First-principles data

olivine-type Cd2GeO4 in Pnma / r2SCAN+rVV10 / bulk modulus: 121 GPa
Nb4AlC2 in P63/mmc / PBEsol / bulk modulus: 207 GPa
ZnTi$_{5}$N$_{6}$ (zinc titanium nitride) in C2/m / r2SCAN / bulk modulus: 279 GPa
CaAl2O4 in P21/m / r2SCAN / bulk modulus: 156 GPa
Hf$_{4}$CN$_{3}$ in R$\bar{3}$m / PBEsol / bulk modulus: 273 GPa
Sc7Ge2Te2 in Imm2 / PBEsol / bulk modulus: 80 GPa
LaLuO3 in Pnma / r2SCAN / bulk modulus: 155 GPa
intermetallic AgZnAl in P3m1 / r2SCAN / bulk modulus: 97 GPa
β-Ga$_{2}$Se$_{3}$ in Cc / r2SCAN / bulk modulus: 35 GPa; vs measured: bulk modulus 51 GPa (powder, high-pressure X-ray diffraction)
intermetallic Sr$_{6}$Ni in Pnma / PBEsol / bulk modulus: 14 GPa
GeV$_{3}$O$_{9}$ in Cc / r2SCAN+U / bulk modulus: 39 GPa
δ-AlO$_{3}$H$_{3}$ / r2SCAN+rVV10 / bulk modulus: 105 GPa; vs measured: AlO3H3 (phase not stated): bulk modulus 49 GPa